Calculated properties

formula, space group, system, measured, theory, cell volume per atom [A^3/atom]
InF3, R-3c, started as R-3c, volume = 15.19 Å³/atom (diffraction), PBEsol, 14.9
BaTiO3, Amm2, -, volume = 12.87 Å³/atom (diffraction), MACE-MPA-0 (machine-learned potential), 13.5
CuSn2ZnO4, "P4/nmm, #129", -, -, PBE+D3(BJ), 14.6
Th2Cu, "I4/mcm, #140", -, volume = 26.00 Å³/atom (diffraction), PBEsol, 24.4
Mg4ZrSnO8, "P2/m, #10", +4.5% isotropic strain within the (001) plane, -, rigid-ion Morse (force field), 12.0
Mg2SSe, "P-4m2, #115", +3.6% isotropic strain within the (001) plane, -, PBE, 25.3
gallium nitride, "P-6m2, #187", -, GaN (P63mc): volume = 11.52 Å³/atom (diffraction), rev-vdW-DF2, 13.7
TiO2(B), C2/m, +1.2% uniaxial strain along [010], unstrained TiO2 (P42/mnm): volume = 10.41 Å³/atom (diffraction), PBE, 12.3
MgHg2Te3, "P3m1, #156", -, -, PET-OMAD-S (machine-learned potential), 34.2
cinnabar-type mercury selenide, "P3221, #154", -, HgSe (F-43m): volume = 28.15 Å³/atom (diffraction), PBE+D3(BJ), 25.7
L12 Pd3Fe, -, -, -, revPBE, 15.0
barium monogermanide, "Cmcm, #63", -, volume = 32.45 Å³/atom (diffraction), revPBE, 35.1